DFT results

Compound, Symmetry, System, Method, Calculated band gap [eV], experimental value
Li12As2BiP, Imm2, -3.6% uniaxial strain along [010], DFT (r2SCAN), 0.7, -
SnHg3S4, P-43m, +1% biaxial strain in the (001) plane, v2-sregTM, 0.5, -
KRb5Ag2Br4, C2/m, -2.25% uniaxial strain along [100], DFT (r2SCAN), 2.2, -
stannite-type Cu₂ZnGeS₄, -, +2% uniaxial strain along [001], DFT (PBEsol), 0.4, "unstrained Cu2ZnGeS4 (stannite, I-42m): band gap = 2.25 eV (300 K, direct)"
orthorhombic ordered In₀.₈₇₅Al₀.₁₂₅Sb, No. 38, "-3% uniaxial strain along [010], other dimensions held", r2SCAN0, 1.6, -
orthorhombic ordered In₀.₅Sc₀.₅N, No. 26, -, PBE0, 3.4, -
PbGaBO4, Pnma, -, revTPSS, 3.3, -
CsBi4Te6, C2/m, -, DFT (PBEsol), 0.3, "band gap = 0.1 eV (powder, 295 K, infrared diffuse reflectance)"
tetragonal Zr₂RuGe₂, No. 127, -0.5% uniaxial strain along [110], HSEsol, 0.0, -
tetragonal Ca₄Zr₃O₁₀, No. 139, at 2 GPa, hybrid DFT (HSE06), 4.7, -
cubic Sc₆MgZnO₂, No. 225, "+1.6% biaxial strain in the (110) plane, other dimensions held", hybrid DFT (HSE06), 0.0, -
orthorhombic AgCuZnSnTe₄, No. 40, -, DFT (PBEsol), 0.0, -